## FeTa2S6 (P1)
r2SCAN+U+rVV10 results
maximum atomic magnetic moment μ_max: 3.50 μ_B
μ_0M: 0.00 T
energy of the lowest non-ferromagnetic order relative to the ferromagnetic state: -5 meV per magnetic atom

## Ca12V7WO32 (P1)
PBE0 results
maximum atomic magnetic moment μ_max: 0.69 μ_B
μ_0M: 0.02 T

## Mg4Hg11MoSe16 (Fmm2)
r2SCAN+rVV10 results
maximum atomic magnetic moment μ_max: 2.41 μ_B
μ_0M: 0.00 T
absolute spin polarisation at the Fermi level: 0.00 %
energy of the lowest non-ferromagnetic order relative to the ferromagnetic state: -6 meV per magnetic atom

## CuMg8Cd16Zn7Se32 (C2)
r2SCAN+rVV10 results
remark: the magnetic order is undecided
maximum atomic magnetic moment μ_max: 0.38 μ_B
μ_0M: 0.01 T
energy of the lowest non-ferromagnetic order relative to the ferromagnetic state: 0.0 meV per magnetic atom

## SnV2O6 (P42/mnm)
r2SCAN+rVV10 results
maximum atomic magnetic moment μ_max: 0.82 μ_B
μ_0M: 0.25 T
energy of the lowest non-ferromagnetic order relative to the ferromagnetic state: 6 meV per magnetic atom

## CrTiO3(OH) (Pmc21)
r2SCAN+U results
maximum atomic magnetic moment μ_max: 2.39 μ_B
μ_0M: 0.00 T
energy of the lowest non-ferromagnetic order relative to the ferromagnetic state: -6 meV per magnetic atom

## Sc2Te (C2/m)
r2SCAN+rVV10 results
maximum atomic magnetic moment μ_max: 0.44 μ_B
μ_0M: 0.00 T
absolute spin polarisation at the Fermi level: 0.00 %
energy of the lowest non-ferromagnetic order relative to the ferromagnetic state: -21 meV per magnetic atom

## Cu2MnSe4 (Imma)
r²SCAN results
maximum atomic magnetic moment μ_max: 3.30 μ_B
μ_0M: 0.23 T
absolute spin polarisation at the Fermi level: 30 %
energy of the lowest non-ferromagnetic order relative to the ferromagnetic state: 12 meV per magnetic atom

## NbCoB2 (Pnma)
r²SCAN results
maximum atomic magnetic moment μ_max: 1.12 μ_B
μ_0M: 0.00 T
absolute spin polarisation at the Fermi level: 0.00 %
energy of the lowest non-ferromagnetic order relative to the ferromagnetic state: -18 meV per magnetic atom

## dicalcium ruthenate (Ca2RuO4) (Pbca)
r2SCAN+rVV10 results
remark: the magnetic order is undecided
maximum atomic magnetic moment μ_max: 1.12 μ_B
μ_0M: 0.27 T
energy of the lowest non-ferromagnetic order relative to the ferromagnetic state: 0.0 meV per magnetic atom
expt.: ordered moment 1.3 μB (S-Pbca (insulating), for Ru, neutron powder diffraction)

## Co2Ir (P-3m1)
r²SCAN results
maximum atomic magnetic moment μ_max: 2.02 μ_B
μ_0M: 0.00 T
absolute spin polarisation at the Fermi level: 0.00 %
energy of the lowest non-ferromagnetic order relative to the ferromagnetic state: -11 meV per magnetic atom

## Ti6VGa5 (P2/m)
r²SCAN results
maximum atomic magnetic moment μ_max: 1.78 μ_B
μ_0M: 0.00 T
absolute spin polarisation at the Fermi level: 0.00 %
energy of the lowest non-ferromagnetic order relative to the ferromagnetic state: -52 meV per magnetic atom

## GdTiSbO6 (Pna2_1)
HSE results
remark: the magnetic order is undecided
maximum atomic magnetic moment μ_max: 6.89 μ_B
μ_0M: 0.00 T
energy of the lowest non-ferromagnetic order relative to the ferromagnetic state: 0.0 meV per magnetic atom

## MnGa2 (P4/mmm)
r2SCAN+rVV10 results
maximum atomic magnetic moment μ_max: 2.47 μ_B
μ_0M: 0.00 T
absolute spin polarisation at the Fermi level: 0.00 %
energy of the lowest non-ferromagnetic order relative to the ferromagnetic state: -29 meV per magnetic atom

## V7Os (I4/mmm)
r²SCAN results
remark: the magnetic order is undecided
maximum atomic magnetic moment μ_max: 0.47 μ_B
μ_0M: 0.00 T
absolute spin polarisation at the Fermi level: 0.00 %
energy of the lowest non-ferromagnetic order relative to the ferromagnetic state: -3 meV per magnetic atom

## W5FeB18 (P3m1)
r²SCAN results
maximum atomic magnetic moment μ_max: 1.83 μ_B
μ_0M: 0.11 T
absolute spin polarisation at the Fermi level: 19 %
energy of the lowest non-ferromagnetic order relative to the ferromagnetic state: 10 meV per magnetic atom

## Mg8Sc15CrO32 (R-3m)
PBE0 results
remark: the magnetic order is undecided
maximum atomic magnetic moment μ_max: 2.48 μ_B
μ_0M: 0.05 T

## Mo7Cr (R-3m)
r²SCAN results
maximum atomic magnetic moment μ_max: 1.87 μ_B
μ_0M: 0.00 T
absolute spin polarisation at the Fermi level: 0.00 %
energy of the lowest non-ferromagnetic order relative to the ferromagnetic state: -92 meV per magnetic atom

## SrGd2O4 (Pnma)
r2SCAN+rVV10 results
maximum atomic magnetic moment μ_max: 6.85 μ_B
μ_0M: 0.00 T
energy of the lowest non-ferromagnetic order relative to the ferromagnetic state: -4 meV per magnetic atom
expt.: ordered moment 6.8 μB (for Gd, 1.6 K, powder neutron diffraction)

## Ti3V3Ge5 (C2/m)
r²SCAN results
maximum atomic magnetic moment μ_max: 0.94 μ_B
μ_0M: 0.00 T
absolute spin polarisation at the Fermi level: 0.00 %
energy of the lowest non-ferromagnetic order relative to the ferromagnetic state: -15 meV per magnetic atom

## Sr7Cu16MnO24 (C2)
r2SCAN+U results
remark: the magnetic order is undecided
maximum atomic magnetic moment μ_max: 4.30 μ_B
μ_0M: 0.09 T
energy of the lowest non-ferromagnetic order relative to the ferromagnetic state: -150.7 meV per magnetic atom

## AgCoF6 (P-1)
r2SCAN+U results
maximum atomic magnetic moment μ_max: 2.97 μ_B
μ_0M: 0.00 T
energy of the lowest non-ferromagnetic order relative to the ferromagnetic state: -3 meV per magnetic atom

## Ba2NpMoO6 (I4/m)
r2SCAN+U results
maximum atomic magnetic moment μ_max: 1.77 μ_B
μ_0M: 0.00 T
energy of the lowest non-ferromagnetic order relative to the ferromagnetic state: -9 meV per magnetic atom

## In36ReTe17Se18 (P3m1)
r2SCAN+rVV10 results
maximum atomic magnetic moment μ_max: 2.31 μ_B
μ_0M: 0.00 T
energy of the lowest non-ferromagnetic order relative to the ferromagnetic state: -1 meV per magnetic atom